Computed values

crystal, space group, measured, theory, volume [Å³/atom]
hcp V, -, V (Im-3m): volume = 13.88 Å³/atom (diffraction), DFT-LDA, 13
Zr₅Ga, #123, -, HISS, 22